B11 AgTi
functional: BEEF-vdW, with its ensemble's spread
formation enthalpy: -0.04 eV/atom
measured: formation enthalpy = -3.199 kJ/mol (powder, direct synthesis calorimetry)

chalcopyrite GaAgTe2
functional: B3LYP
formation enthalpy: -0.44 eV/atom
measured: formation enthalpy = -140.2 kJ/mol

gamma′-Fe4N [Pm-3m]
functional: vdW-DF2
formation enthalpy: 0.02 eV/atom
measured: formation enthalpy = -10.67 kJ/mol, or -0.02212 eV/atom (298 K)

Ga5Dy3O12 garnet
functional: r²SCAN+D3
formation enthalpy: -2.88 eV/atom

CsCl-type CsBr
functional: MS2
formation enthalpy: -1.88 eV/atom
measured: formation enthalpy = -405.8 kJ/mol (298 K)

ZrPd [Cmcm]
functional: PBE
formation enthalpy: -0.66 eV/atom
measured: ZrPd (Cm): formation enthalpy = -122.6 kJ/mol (high-temperature mixing calorimetry at 1400 K)

half-Heusler CoZrSb
functional: rev-vdW-DF2
formation enthalpy: -0.77 eV/atom

tetragonal TiPbO3 [P4mm, no. 99]
functional: HSEsol
formation enthalpy: -2.45 eV/atom
measured: formation enthalpy = -1198.7 kJ/mol (macedonite, 298.15 K)